| Compound | Symmetry | Case | Theory | Remark | Result | experiment |
|---|---|---|---|---|---|---|
| CuGa2AsS2 | I-4m2 | - | PBEsol | without LO-TO splitting | highest-frequency Γ mode without LO–TO splitting 344 cm^-1 | - |
| HfSeTe | C2/m | - | rVV10 | - | lowest ω_opt(Γ) (< 0 if imaginary) 52.40 cm^-1 | - |
| cubic perovskite NaTaO₃ | - | - | r²SCAN | - | volume 12.3 A^3/atom | volume 12.15 Å³/atom (diffraction) |
| tetragonal Pb₅SSe₃Te | I4mm | - | PBEsol | - | lowest ω_opt(Γ) (< 0 if imaginary) -35.63 cm^-1 | - |
| monoclinic CdSbO₂Cl | P2₁/m | - | PBEsol | - | calculated minimum vertical band gap 2.647 eV | - |
| cubic Zr-W compound ZrW | Fd-3m | - | PET-OMAD-S (machine-learned potential) | without LO-TO splitting | highest-frequency Γ mode without LO–TO splitting 215 cm^-1 | - |
| tetragonal strontium manganese carbide (SrMn₂C₂) | I4/mmm | - | MACE-MPA-0 (machine-learned potential) | - | modulus of rigidity (Hill average) 46.62 GPa; modulus of elasticity (Hill average) 123.4 GPa; elastic stiffness constant C11 220.8 GPa; elastic stiffness constant C12 85.84 GPa; elastic stiffness constant C13 68.72 GPa; elastic stiffness constant C33 171.4 GPa | - |
| trigonal scandium aluminum tungsten oxide (ScAlWO₆) | P312 | - | r²SCAN | - | volume 10.7 A^3/atom | - |
| orthorhombic InVO₄ | - | -1.6% [100] uniaxial strain | PET-OMat-S+D3(BJ) (machine-learned potential) | - | energy relative to the unstrained structure 1.560 meV/atom; tension-positive uniaxial stress -2.175 GPa | - |
| cubic barium iron indium oxide (Ba₂FeInO₆) | Fm-3m | - | r²SCAN | not the ground state | density of electronic states g(E) within roughly 0.2 eV on either side of the Fermi level 0.141 states/eV per atom; spin polarisation of the electronic states near the Fermi level -71.33 % | - |
| orthorhombic Fe₄SbAs | Imma | - | rev-vdW-DF2 | - | total magnetic moment per atom 1.32 μ_B/atom | - |
| TaV3 | Fm-3m | - | PBEsol | without LO-TO splitting | highest-frequency Γ mode without LO–TO splitting 249 cm^-1 | - |
| tetragonal beryllium selenide (BeSe) | P4/nmm | +1% strain along the [100] axis, no transverse cell relaxation | HSE06+D3 | - | lowest ω_opt(Γ) (< 0 if imaginary) 135.6 cm^-1 | - |
| Ti6InSn2 | P-62m | - | r²SCAN | - | volume 19.0 A^3/atom | - |
| AlGa2Ge | P4/mmm | - | r²SCAN | without LO-TO splitting | highest-frequency Γ mode without LO–TO splitting 212 cm^-1 | - |
| monoclinic Cs₂LiAgThO₄ | Cm | - | MACE-MPA-0 (machine-learned potential) | - | volume 20.3 A^3/atom | - |
| BCT-ZnO | - | +2.4% strain along the [001] axis, no transverse cell relaxation | B1WC | - | calculated minimum vertical band gap 2.191 eV | unstrained ZnO (wurtzite, P63mc): band gap 3.37 eV |
| rhombohedral potassium lutetium iron selenide (KLu₂FeSe₆) | R-3 | - | PBEsol | - | ΔE_f -0.94 eV per atom | - |
| KSrRhH6 | F-43m | +2% biaxial strain in the (110) plane | r2SCAN+D3(BJ)-ATM | - | energy relative to the unstrained structure 2.241 meV/atom; ⟨σ_∥⟩ (tension positive) 1.391 GPa | - |
| monoclinic barium cobalt germanide (Ba₂CoGe) | Cm | - | BEEF-vdW | doubtful | total magnetic moment per atom 0.27 μ_B/atom | - |
| CsNbBr6 | R-3m | - | SCAN+rVV10 | - | average electron effective mass 0.77 m_e | - |
| rhombohedral HgZnSeTe | R3m | - | LDA | doubtful: it includes the strain energy of another functional's geometry | ΔE_f -0.29 eV per atom | - |
| monoclinic Ga₃BAsSb₂P | Pm | - | PET-OMAD-S (machine-learned potential) | without LO-TO splitting | highest-frequency Γ mode without LO–TO splitting 644 cm^-1 | - |
| monoclinic ZrSn₃S₆Se₂ | C2/m | - | evGW0@r2SCAN | - | calculated minimum vertical band gap 1.327 eV | - |